Simulation summary

When TiRu2Al3 in Pm is calculated with r2SCAN, the electron-phonon coupling constant λ is 0.322 and the electrons' mean free path at 300 K is 6.968 nm.
When Na2YBiTe4 in #10 (biaxially strained by -1% in the (100) plane) is calculated with LDA, the theoretical smallest direct gap is 1.335 eV.
When Cs2CaS2O8 in #166 is calculated with r2SCAN, the density is 3.944 g/cm³, the mean distance to the nearest neighbour is 1.764 Å, the lattice constant a is 5.561 Å and the mean distance from the Ca site to its 6 nearest neighbours is 2.508 Å.
When HfZrAg2 in #99 is calculated with TASK, the density of states within about 0.2 eV of the Fermi level is 0.494 states/eV per atom and the mean Fermi velocity is 4.898 10⁵ m/s.
We ran rVV10+SOC on MgPtCuGa in #216 and found that its lowest optical phonon at the zone centre (negative if imaginary) is 88.68 cm⁻¹.
When LuSc3In4 in #139 is calculated with optB88-vdW, the density of states within about 0.2 eV of the Fermi level is 0.913 states/eV per atom.
We ran AM05 on MoAl5 in #167 (remark: doubtful: it includes the strain energy of another functional's geometry) and found that its energy of formation is -0.23 eV/atom.
When Nb2RuNi in #123 is calculated with r2SCAN, the lowest optical phonon at the zone centre (negative if imaginary) is 125.2 cm⁻¹.
When CaIn2SnO6 in #146 (biaxially strained by +1.5% in the (10-10) plane) is calculated with r2SCAN, the lattice constant c is 14.96 Å, the density is 6.078 g/cm³, the mean distance to the nearest neighbour is 2.117 Å, the shortest distance from In to its first shell of neighbours is 2.112 Å, the longest distance from In to its first shell of neighbours is 2.312 Å and the strain normal to the (10-10) plane is -1.310 %.
When low quartz (SiO2) is calculated with r2SCAN, the lowest optical phonon at the zone centre (negative if imaginary) is 129.2 cm⁻¹, the mean electronic relative permittivity is 2.383, the long-wavelength refractive index (mean over directions) is 1.544 and the birefringence (extraordinary less ordinary index) is 0.009. Measurements on it find an electronic permittivity of 2.4 (α-quartz), a refractive index of 1.544 (quartz, optical frequencies) and a size of the birefringence of 0.009 (quartz, approximate value).
We ran PBEsol+D3(BJ) on AgInSnTe3Se in P1 (remark: doubtful: it includes the strain energy of another functional's geometry) and found that its energy of mixing from AgInSnTe4 and AgInSnSe4 in the I-4 structure is 6.084 meV/atom.
We ran PET-OMAD-S (machine-learned potential) on LiIrSe2 in R-3m (-1.5% biaxial strain in the (11-20) plane) and found that its volume is 17.6 Å³/atom.
When CsAcO2 in #194 is calculated with LDA, the elastic Debye temperature is 225.4 K.
When BiSc3In2N6 in #156 is calculated with LDA, the energy of formation is -1.05 eV/atom.
We ran PBEsol on In2Al3As2Sb3 in #160 and found that its energy of formation is -0.16 eV/atom.
We ran r2SCAN on pyrite FeS2 in Pa-3 (at 5 GPa) and found that its lowest optical phonon at the zone centre (negative if imaginary) is 226.8 cm⁻¹, its mean lattice thermal conductivity at 300 K is 53.62 W/(m K) and its mean lattice thermal conductivity at 300 K with a single isotope of each element is 58.70 W/(m K). Experiment gives FeS2 (Pa-3) at ambient pressure a thermal conductivity of 47.8 W/(m K) (single crystal, 295 K).
We ran PBEsol on LiMgPtSn in #216 and found that its bulk modulus is 98 GPa.
We ran r2SCAN on KAsF6 in R-3 (+1.5% uniaxial strain along [0001]) and found that its static permittivity is 5.3.
We ran HSE06 on AgInI4 in #82 (at a pressure of 3 GPa) and found that its theoretical smallest direct gap is 2.643 eV.
We ran SevenNet-0 (machine-learned potential) on C15 ZrCo2 in #227 (uniaxial strain ε = -1.6% along [001]) and found that its volume is 13.8 Å³/atom. Experimentally, unstrained ZrCo2 (Fd-3m) has a volume of 13.89 Å³/atom (diffraction).
When RbCdSbBr3Cl3 in #1 (uniaxial strain ε = -0.8% along [100]) is calculated with r2SCAN, the theoretical band gap is 3.44 eV.
When Sn2CN4 in #41 (uniaxial strain ε = +2.4% along [001]) is calculated with PBEsol, the energy relative to the unstrained cell is 2.677 meV/atom and the uniaxial stress, positive in tension is 1.896 GPa.
When Al2LaCu in #216 is calculated with MACE-MPA-0 (machine-learned potential), the energy of formation is -0.21 eV/atom.
When Hf5Co in #123 is calculated with PET-OMat-S (machine-learned potential) (remark: without LO-TO splitting), the top optical phonon is 155 cm-1.